First-principles data

crystal & space group & system & method & remark & calculated E$_{g}$ [eV] & measured \\
\hline
anti-Ruddlesden–Popper Ca$_{4}$Bi$_{2}$O & - & - & GGA-PBE & - & 0.82 & - \\
orthorhombic InGaAlP$_{3}$(010) slab & Imm2, #44 & 8.0-Å-thick slab & HSE06@PBE & - & 1.98 & - \\
tetragonal MgTaNbO$_{6}$ & P-42$_{1}$m, #113 & - & HSE06@PBE & - & 4.34 & - \\
orthorhombic WMoSe$_{4}$ & Pmma, #51 & two-dimensional structure, layer count 2 & HSEsol & - & 1.65 & Mo0.5W0.5Se2 (monolayer, P63/mmc): optical gap 1.65 eV (monolayer, 12 K, photoluminescence) \\
monoclinic Ga$_{5}$As$_{4}$Sb & Cm, #8 & - & GGA-PBE & - & 0.00 & - \\
ScGaN2 & P3m1 & (11-20) surface, 6.8 Å film & LDA & - & 1.91 & - \\
alpha-V$_{2}$O$_{5}$ & - & two-dimensional structure, layer count 2 & HSE & - & 3.38 & bulk V2O5 (orthorhombic layered (Pmmn)): optical gap 2.3 eV (single crystal, 300 K, transmission EELS) \\
rutile-type ZnF$_{2}$(110) slab & - & 10.2-Å-thick slab & PBEsol+D3 & - & 3.38 & bulk ZnF2 (P42/mnm): band gap 7.0 eV \\
rhombohedral BiSbTe$_{3}$ & R3m, #160 & - & PBEsol+D3(BJ) & doubtful: the gap is so narrow that the bands may be crossed or inverted & 0.08 & - \\
ferroelectric orthorhombic HfO$_{2}$ & - & - & HSE06@PBE & - & 6.23 & HfO2 (phase not stated): band gap 6.0 eV (gate dielectric) \\
monoclinic KSbS$_{2}$(001) slab & C2/c, #15 & 14.8-Å-thick slab & GGA-PBE & - & 1.44 & bulk KSbS2 (C2/c): band gap 1.67 eV (polycrystal, 300 K, database entry flagged as not calculated) \\
tetragonal ScNbO$_{4}$ & I4$_{1}$/a, #88 & - & GGA-PBEsol & - & 3.34 & ScNbO4 (P2/c): optical gap 4.8 eV (from a fit with excitons, not a Tauc plot, at room temperature, by diffuse reflectance, on a powder) \\